DFT results

DFT-PBEsol predicts that a two-dimensional (2D) nanosheet of ordered GeS0.5Se0.5 (on the lattice of Sn2SSe) has a calculated band gap Eg of 1.44 eV.
DFT-PBEsol gives FeAu7 (I4/mmm, #139) (+2% uniaxial strain along [110]) an average transverse strain of -0.900 %.
DFT (r2SCAN) predicts that a two-dimensional (2D) nanosheet of Sb2Se2Te (+2.25% uniaxial strain in its plane, at right angles to a shortest lattice vector) has an electron affinity (EA) of 4.82 eV.
DFT-PBEsol predicts that Ba3PbNb2O9 (P63/mmc, #194) (+1% biaxial strain in the (0001) plane) has an E_strained − E_unstrained of 1.580 meV per atom and a ⟨σ∥⟩ (tension positive) of 1.608 GPa.
When unstrained In2S3 (R-3c) is measured, the volume is 21.83 Å³/atom (diffraction). DFT-PBE predicts that In2S3 (R-3c) (+2.4% biaxial strain in the (0001) plane) has a mean atomic volume of 23.5 A^3/atom.
SevenNet-l3i5 (machine-learned potential) predicts that Sr2ZrTiO6 (Fm-3m) has a mean atomic volume of 13.5 A^3/atom.
DFT-PBEsol gives K2ClBr (R-3m) (on the lattice of Tl2ClBr) a mean nearest-neighbor separation of 3.197 Å and an average nearest-neighbor distance at the 6-coordinate K site of 3.222 Å.
DFT (r2SCAN) gives MnZnSb2O7 (C2, #5) (-1.6% uniaxial strain along [010]) a mean atomic volume of 14.1 A^3/atom.
GW (G0W0@PBE) predicts that ordered W0.5Mo0.5Se0.5TeS0.5 (P3m1, #156) (+1% biaxial strain in the (0001) plane) (remark: doubtful) has a calculated band gap Eg of 0.74 eV.
DFT-PBE gives KCoO2 (I-4, #82) a magnetic moment of 0.00 μB/atom.
hybrid DFT (HSE06) gives BaSc2Si2O8 (P-3c1, #165) a calculated minimum direct band gap of 6.133 eV.
MACE-MPA-0 (machine-learned potential) gives ordered Zr0.25Ti0.75MoSi2 (C2, #5) (-0.75% uniaxial strain along [100]) (remark: doubtful: it relaxed to a cell whose proportions differ from the given one's by over 8%) an E_strained − E_unstrained of 0.195 meV per atom and a uniaxial stress (tension positive) of -0.507 GPa.
DFT (r2SCAN) gives CsCl-type LiHg (Pm-3m) an average DOS within approximately ±0.2 eV of the Fermi level of 0.292 states/eV per atom and a Fermi velocity averaged over the Fermi surface of 12.22 10⁵ m/s.
PET-OMat-S (machine-learned potential) predicts that PbCaTi2O6 (P4/mmm, #123) has a mean atomic volume of 12.1 A^3/atom.
HSE06@PBE predicts that Na3SbSeS3 (R3m, #160) (-0.75% biaxial strain in the (0001) plane) has a calculated band gap Eg of 2.81 eV.
When MnFeCoGe (F-43m) is measured, the saturation moment per atom is 1.05 μB (polycrystal, 3 K, vibrating sample magnetometry). DFT-PBEsol gives LiMgPdSn-type MnFeCoGe a magnetic moment of 1.00 μB/atom.
DFT-PBE predicts that HfTiNbN3 (I4mm, #107) has a mean atomic volume of 10.8 A^3/atom.
Experimentally, unstrained PdAs2 (Pa-3) has a volume of 17.87 Å³/atom (diffraction). vdW-DF-cx predicts that PdAs2 (I4/mmm, #139) (-1.2% biaxial strain in the (001) plane) has a mean atomic volume of 17.6 A^3/atom.
DFT-PBE gives Ba3Ti2SnO9 (Cmmm, #65) (-2% biaxial strain in the (001) plane) a longest center-to-vertex distance in the Ti coordination polyhedron of 2.075 Å and a lattice strain Δd/d0 of the (001) planes of 1.517 %.
PBE+U predicts that Gd3Co3C (Fd-3m) has a magnetic moment of 2.65 μB/atom.
DFT-PBEsol gives YAgSTe (Pmm2) (+2% biaxial strain in the (001) plane) an E_strained − E_unstrained of 5.310 meV per atom and a ⟨σ∥⟩ (tension positive) of 1.843 GPa.
PET-OMat-S (machine-learned potential) gives MoW2O9 (Cmmm) (+3% uniaxial strain along [001], other dimensions held) an E_strained − E_unstrained of 20.55 meV per atom and a uniaxial stress (tension positive) of 13.49 GPa.
DFT-PBEsol predicts that ordered In0.2Ga0.8As (R3m, #160) (at 2 GPa) has a lattice parameter a of 4.022 Å, a unit-cell parameter c of 49.40 Å, a D_calc of 5.531 g/cc, a mean nearest-neighbor separation of 2.441 Å, a shortest center-to-vertex distance in the In coordination polyhedron of 2.540 Å and a longest center-to-vertex distance in the In coordination polyhedron of 2.600 Å.
DFT-PBE predicts that trirutile Li2TiF6 (-1.5% uniaxial strain along [100], other dimensions held) (remark: without LO-TO splitting) has a highest-frequency Γ mode without LO–TO splitting of 677 cm⁻¹.
PBE+D3(BJ) predicts that ordered W0.5Mo0.5O2 (P-6m2, #187) (-3% biaxial strain in the (0001) plane) has an electron effective mass m* of 0.69 m0.
DFT-PBEsol predicts that BaAlSiH (P3m1) (-1.6% biaxial strain in the (0001) plane) has a mean atomic volume of 19.9 A^3/atom.
PBEsol+U predicts that cubic double perovskite Sr2MnMoO6 has a magnetic moment of 0.50 μB/atom.
DFT-PBE predicts that ordered Cd0.625Zn0.375S0.875Se0.125 (R3m, #160) has a formation energy per atom of -0.67 eV/atom.
DFT-PBEsol gives GaScN2 (C2/m) an average nearest-neighbor distance at the 6-coordinate Ga site of 2.161 Å.
As measured, unstrained FeSi (B20, P213) has a band gap of 0.05 eV (at low temperature, approximate). hybrid DFT (HSE06) predicts that ε-FeSi (P213, #198) (+2.4% uniaxial strain along [001], other dimensions held) (remark: doubtful: the step to a band edge, which was taken from another method's bands, may not hold here) has a calculated band gap Eg of 1.43 eV.
DFT-PBEsol predicts that La2SSe2 (P-6m2, #187) has a calculated band gap Eg of 1.15 eV.
PET-OMAD-S (machine-learned potential) gives TaNb4CN4 (P3m1, #156) (+4.5% shear strain between [11-20] and [0001]) an E_strained − E_unstrained of 11.61 meV per atom and a shearing stress (τ) of 7.567 GPa.